Q: What does PBEsol give for a neutral Co-on-Al antisite in CoAl2O4 [Fd-3m] (28-atom cell)?
A: The average outward breathing displacement of the defect's nearest neighbours is 0.016 Å and the largest host-atom relaxation distance is 0.017 Å.

Q: What does LDA give for Cs2PtCl6 [#225]?
A: The calculated largest energy gap near the Fermi level is 1.907 eV and the calculated occupied-unoccupied gap is 1.907 eV.
Measurements on it find an optical gap of 2.16 eV (powder).

Task: estimate the PBE result for SiAs2O7 [P63/m].
Answer: E_form -1.53 eV per atom

Q: What does PBEsol give for the (10-11) surface plane of C [#148] (3.9 Å thick hydrogen-passivated film)?
A: The CBM depth below vacuum is 1.12 eV.

Q: What does r2SCAN give for substitutional Ge on the As site (site 1 of 5) in Ga5AlAs5Sb [#156] (with 20% germanium) (remark: doubtful)?
A: The total spin magnetic moment of the cell is 0.143 Bohr magnetons and the max. atomic spin moment m_s is 0.022 Bohr magnetons.

Task: estimate the PBEsol result for the (11-20) surface of MoP [P-6m2] (6.4 Å film).
Answer: E_surf 2.65 J/m2

Q: What does HSE06 give for substitutional Ba on the K site in K2PdCl4 [#123] ((001)-oriented, in-plane biaxial strain of +0.75%, 1 of 8 sites doped) (remark: doubtful)?
A: The calculated largest energy gap near the Fermi level is 2.215 eV and the total spin magnetic moment of the cell is 1 Bohr magnetons.
Experiment gives undoped K2PdCl4 (P4/mmm) an optical gap of 1.83 eV (single crystal, 8 K, optical absorption).

Task: estimate the LDA result for Cs2SiCl3F3 [#42].
Answer: conduction-band effective mass 0.57 m_0

Task: estimate the PBE result for IrCoNiSi6 [#107].
Answer: density of states within about 0.2 eV of the Fermi energy 0.283 states/eV per atom

Task: estimate the rVV10 result for a free-standing 2D crystal of NiBr2 [#166] (thickness of 3 layers).
Answer: energy of cleavage 0.31 J/m2

Q: What does PET-OMat-S (machine-learned potential) give for the (101) surface of tetragonal BaNi2As2 [I4/mmm] (7.7 Å film)?
A: The E_surf is 0.49 J/m2.

Q: What does r2SCAN give for substitutional As on the S site in TaMoS2Se2 [#187] (1/8 substitution)?
A: The density of states within about 0.4 eV of the Fermi energy is 0.432 states/eV per atom.

Task: estimate the PBEsol result for a neutral Zr monovacancy in monoclinic ZrO2 (O-rich case, periodic cell with 24 atoms) (remark: doubtful).
Answer: E_f 6.04 eV

Q: What does PBE give for the (111) surface plane of Al3Co [#221] (6.5-Å-thick slab)?
A: The work function Φ is 4.36 eV.

Task: estimate the r2SCAN result for substitutional As on the Se site (site 3 of 3) in a sheet of Sn3SSe3Te2 (with 11.1% arsenic) (remark: doubtful: the k-mesh, or the interpolation on it, may be too coarse).
Answer: work function Φ 5.71 eV

Q: What does MS2 give for ZrSeTe [P3m1]?
A: The density of states within about 0.2 eV of the Fermi energy is 0.224 states/eV per atom and the mean Fermi velocity ⟨v_F⟩ is 4.200 10⁵ m/s.

Task: estimate the PBEsol result for the (111) surface plane of bcc Fe (7.2-Å-thick slab) (remark: doubtful).
Answer: net spin moment 2.47 μB per atom

Task: estimate the r2SCAN result for a neutral S monovacancy in PbS [#139] (Pb-rich chemical potentials, 32 atoms per supercell, biaxial ε_∥ = +2.25% in (001)) (remark: doubtful: it includes the strain energy of another functional's geometry).
Answer: E_f 1.29 eV

Q: What does PBE give for orthorhombic tridymite (SiO2) [#20]?
A: The E_form is -2.78 eV per atom.
In experiments on SiO2 (P3121), the formation enthalpy is -910.9 kJ/mol (298 K, Kubaschewski thermochemical tables).

Task: estimate the PBEsol result for the (010) surface plane of aragonite-type PbCO3 (10.5-Å-thick slab) (remark: doubtful: it includes the strain energy of another functional's geometry).
Answer: E_surf 0.35 J/m2

Q: What does LDA give for the (100) surface plane of Ni4As3Bi [#44] (7.3-Å-thick slab)?
A: The work function Φ is 4.87 eV.

Task: estimate the HSE06 result for the (11-20) surface plane of ordered Cd0.5Zn0.5S [#160] (3.9-Å-thick slab).
Answer: calculated bandgap energy 3.60 eV

Task: estimate the PBEsol result for substitutional Ag on the Be site (site 1 of 3) in Be3ZnTe4 [#160] (1/12 substitution) (remark: doubtful).
Answer: total spin magnetic moment of the cell 0.376 Bohr magnetons and max. atomic spin moment m_s 0.041 Bohr magnetons

Task: estimate the PBEsol result for ordered Hf0.5Zr0.5O2 [#119].
Answer: E_form -3.56 eV per atom

Q: What does PBE give for the (10-10) surface of VMoO2 [P-3m1] (4.7 Å film) (remark: doubtful: the cells may differ in a second way, such as a distortion that only some of them made, so their differences needn't come from the stated change)?
A: The work function Φ is 4.16 eV.

Q: What does revPBE give for the (001) surface plane of rutile VO2 (4.1-Å-thick slab)?
A: The density of states within about 0.2 eV of the Fermi energy is 0.634 states/eV per atom.

Q: What does PBE give for SrMgF4 [#36]?
A: The a-axis length is 3.973 Å, the b-axis length is 14.74 Å and the length of lattice vector c is 5.697 Å.

Task: estimate the optB88-vdW result for Li substituting for Mg in InGaMgO4 [R3m] (1 in 4) (remark: doubtful: it includes the strain energy of another functional's geometry).
Answer: substitutional energy 3.87 eV

Task: estimate the r2SCAN result for a (111)-cut slab of Al (thickness ≈ 12 Å, Ti substituted for the outermost Al).
Answer: density of states within about 0.2 eV of the Fermi energy 0.584 states/eV per atom, DOS spin polarization near E_F 35.08 % and max. atomic spin moment m_s 0.815 Bohr magnetons

Task: estimate the SCAN result for a neutral Co monovacancy in Co3NiSi8 [#221] (24-atom host supercell, chemical potentials taken from the elemental phases) (remark: doubtful: it includes the strain energy of another functional's geometry).
Answer: E_f 2.88 eV

Q: What does r2SCAN give for Al substituting for Si (6-fold site) in NbReSi [P31m] (1 in 9)?
A: The a-axis length is 6.832 Å, the length of lattice vector c is 3.325 Å, the average bond length at the dopant site (6 nearest neighbors) is 2.469 Å and the ΔV_atom/V_atom is 0.598 %.

Q: What does B3LYP give for GaAl5P3As3 [#156]?
A: The calculated largest energy gap near the Fermi level is 2.534 eV and the calculated occupied-unoccupied gap is 2.534 eV.